Within DFT (LDA), Ge2YGaTe5 (space group R3m, rhombohedral) is found to have an atomic volume of 27.8 Å3/atom.
Zr5NiPb3 (space group P63/mcm, hexagonal) was studied in DFT-PBE, where its atomic volume equals 22.0 Å3/atom.
wurtzite AlN (space group P63mc) was studied in r2SCAN+D4, where its atomic volume equals 10.3 Å3/atom. As measured, it has a volume of 10.43 Å³/atom (diffraction).
Within DFT-PBE, ordered W0.8Mo0.2N (space group Cm, monoclinic) (-1% uniaxial strain along [100]) is found to have an atomic volume of 10.3 Å3/atom.
ordered LiIn0.75Ga0.25Se2 (space group R3m, rhombohedral) was studied in PET-OMAD-S (machine-learned potential), where its atomic volume equals 24.9 Å3/atom.
ordered Mg0.25Zn0.75O (space group P3m1, trigonal) was studied in AM05, where its atomic volume equals 12.0 Å3/atom.
Within DFT-r2SCAN, La2AsF2Cl (space group P4mm, tetragonal) is found to have an atomic volume of 20.4 Å3/atom.
Within PET-MAD-S 1.6+D3(BJ) (machine-learned potential), Hf2ZrSe6 (space group P-31m, trigonal) is found to have an atomic volume of 25.2 Å3/atom.
MnFeNi (space group Imm2) (+2.4% biaxial strain in the (001) plane) was studied in MEAM (force field), where its atomic volume equals 12.1 Å3/atom.
Within PBEsol+SOC, wurtzite MgSe is found to have an atomic volume of 26.1 Å3/atom.
Ca4Bi2O (space group I4/mmm, tetragonal) was studied in DFT (LDA), where its atomic volume equals 24.9 Å3/atom.
Co4NiSi10 (space group Immm, orthorhombic) (+1.6% biaxial strain in the (001) plane) was studied in GFN1-xTB (tight binding), where its atomic volume equals 14.0 Å3/atom.
Within PET-OMat-S+D3(BJ) (machine-learned potential), Y2Cl3 (space group C2/m) (+1.2% biaxial strain in the (001) plane) is found to have an atomic volume of 25.8 Å3/atom.
Within DFT-PBE, TiGeO4 (space group P-421m, tetragonal) is found to have an atomic volume of 10.2 Å3/atom.
SnGeSiS6 (space group Cc) (at 3 GPa) was studied in DFT (LDA), where its atomic volume equals 20.6 Å3/atom.
Within DFT-PBE, Cu2ZnSnS4 (space group I-4, tetragonal) (+1.5% uniaxial strain along [001]) is found to have an atomic volume of 20.8 Å3/atom. In the lab, unstrained Cu2ZnSnS4 (I-4) shows a volume of 20.02 Å³/atom (293 K, diffraction).
Within PET-OMat-S (machine-learned potential), AgHgAsS3 (space group Cc) (-0.5% biaxial strain in the (001) plane) is found to have an atomic volume of 23.5 Å3/atom. Experiment gives unstrained AgHgAsS3 (Cc) a volume of 21.86 Å³/atom (diffraction).
KW3O9 (space group P6mm, hexagonal) was studied in DFT-PBE, where its atomic volume equals 14.3 Å3/atom.
Li3Hg (space group Fm-3m, cubic) was studied in revPBE, where its atomic volume equals 16.9 Å3/atom. Experiment gives Li3Hg (Fm-3m) a volume of 17.65 Å³/atom (diffraction).
Within DFT-PBEsol, Ga2AlP3 (space group P3m1, trigonal) (P3m1 order with 17% unlike pairs) is found to have an atomic volume of 20.2 Å3/atom.
Within MACE-MPA-0 (machine-learned potential), CuAu-ordered Ga0.5Al0.5As (+1.5% uniaxial strain along [100]) is found to have an atomic volume of 23.7 Å3/atom.
MgGe2O3 (space group P4mm) was studied in DFT (LDA), where its atomic volume equals 14.0 Å3/atom.
CsNaCl2 (space group R-3m) was studied in PET-OMAD-S (machine-learned potential), where its atomic volume equals 30.3 Å3/atom.
ordered Al0.5Sc0.25In0.25N (space group P2/m, monoclinic) was studied in rSCAN, where its atomic volume equals 10.1 Å3/atom.
Within DFT (LDA), hexagonal NiSb (-2% uniaxial strain along [0001]) is found to have an atomic volume of 16.2 Å3/atom. Measurements on unstrained NiSb (P63/mmc) find a volume of 17.28 Å³/atom (diffraction).
Hf2TiVN4 (space group P4mm, tetragonal) (at 4 GPa) was studied in CHGNet 0.3.0 (machine-learned potential), where its atomic volume equals 10.4 Å3/atom.
half-Heusler HfNiSi (+3% biaxial strain in the (001) plane) was studied in SevenNet-0 (machine-learned potential), where its atomic volume equals 16.8 Å3/atom.
Ba2CdGeO5 (space group Pmm2, orthorhombic) (at 3 GPa) was studied in MACE-MPA-0 (machine-learned potential), where its atomic volume equals 16.9 Å3/atom.
Within GFN1-xTB (tight binding), spinel Si3N4 (-0.5% biaxial strain in the (001) plane) is found to have an atomic volume of 9.0 Å3/atom. Measurements on unstrained Si3N4 (P63/m) find a volume of 10.39 Å³/atom (150 K, diffraction).
RuCo2Ni2Si10 (space group R3m) (+1.2% biaxial strain in the (0001) plane) was studied in PET-OMat-S (machine-learned potential), where its atomic volume equals 13.6 Å3/atom.
Within optB88-vdW, TiN is found to have an atomic volume of 9.6 Å3/atom. Experimentally, it has a volume of 9.49 Å³/atom (diffraction).
Within PET-OMat-S (machine-learned potential), ordered In0.5Al0.5N (space group P3m1, trigonal) (-3% uniaxial strain along [0001]) is found to have an atomic volume of 13.0 Å3/atom.